Simulation summary

ScMn2Co2Ni2SnSb2 (I-4m2) / r2SCAN meta-GGA / shear modulus: 70 GPa / elastic modulus (E): 177 GPa
LaMg2Ni9 (R-3m), (10-14) facet / r2SCAN meta-GGA / surface formation energy: 1.78 J/m^2
W2O3(PO4)2 (P21/c), element: O, face: (0 1 0) / r2SCAN+U / surface oxygen vacancy formation energy: 2.66 eV
Sr3Cu2Mo4O16 (P-1) / r2SCAN+U / atomic volume: 14.7 A^3/atom
MgBe2Al2N4 (P-3m1) / HISS / calculated bandgap energy Eg from HISS: 4.75 eV / calculated excess of the smallest direct bandgap over the fundamental bandgap at the HISS level: 0.28 eV
GaTaO4 (I41md) / r2SCAN meta-GGA / ρ: 8.03 g/cm3 / E_coh: 6.34 eV per atom
BiInO3 (Pnma) / HSE06 hybrid DFT / calculated smallest valence-to-conduction band separation at the same k-point: 3.82 eV / calculated band gap including spin-orbit coupling: 3.38 eV
Ho3As5O12 (R3) / HSE06 hybrid DFT / ρ: 6.04 g/cm3 / E_hull (compound itself excluded from the hull): 39 meV atom⁻¹
Cr4ZrN5 (C2/m) / r2SCAN meta-GGA / shear modulus: 165 GPa / elastic modulus (E): 404 GPa
chalcocyanite (CuSO4), (011) facet / r2SCAN+U+rVV10 / ionisation energy: 8.08 eV
Mg2Fe3Ni9P7 (P-6) / r2SCAN meta-GGA / shear modulus: 64 GPa / elastic modulus (E): 169 GPa
Ti2SnO6 (I41/amd), ion: O, by: vacancy, directions: 1 / r2SCAN+rVV10 (on a learned potential's structures, which DFT didn't relax again where its forces were small, with any size correction from that potential's own relaxations) (remark: here with no correction for the supercell's size) / Em(V_O) along the lowest-barrier path: 0.26 eV
Li6SrMg4Si2Te2Se2 (R-3m) / r2SCAN meta-GGA / bulk modulus K: 40 GPa
BaMo2O5F4 (P21) / HSE06+D3 / formation energy per atom: -2.53 eV per atom
Cs2NaFe2Co10As36 (P-3), interstitial H / r2SCAN meta-GGA / H–host binding energy for a single guest atom: -1.07 eV / V(host + one H atom) − V(host): 5.6 Å^3 / change in the cell's net magnetic moment due to a single hydrogen interstitial: 1.19 μ_B
Ni2In2O7 (P-1) / r2SCAN meta-GGA / formation energy per atom: -1.05 eV per atom
Cu3Al4O8 (P-1) / r2SCAN+U / bulk modulus K: 175 GPa
NdSI (P4/nmm) / r2SCAN+rVV10 / atomic volume: 29.4 A^3/atom
CuGaSi2P4 (Pc) / r2SCAN meta-GGA / magnetization M: 0.00 μB/atom
Al2BiSb (R3m), (11-20) surface / r2SCAN meta-GGA (remark: on (11−20), with the saddle 0.28 eV below the gas) / dissociative adsorption barrier of gas-phase H2O (r2SCAN): 0.00 eV
LuTiO3 perovskite, (100) facet / r2SCAN+U (remark: with the H2O split) / H2O adsorption energy at a metal or metalloid cation site: -2.20 eV / adsorption energy difference (CO minus H2O) at a metal or metalloid cation site: 0.90 eV
SrRh2B2 (Fddd) / r2SCAN meta-GGA / atomic volume: 15.1 A^3/atom [observed: volume = 15.02 Å³/atom (diffraction)]
Si2O3Cl2 (I213) / r2SCAN+rVV10 / atomic volume: 21.9 A^3/atom [observed: Si2O3Cl2 (R-3): volume = 20.34 Å³/atom (291 K, diffraction)]
ZrWMo (Imma) / r2SCAN meta-GGA / formation energy per atom: -0.13 eV per atom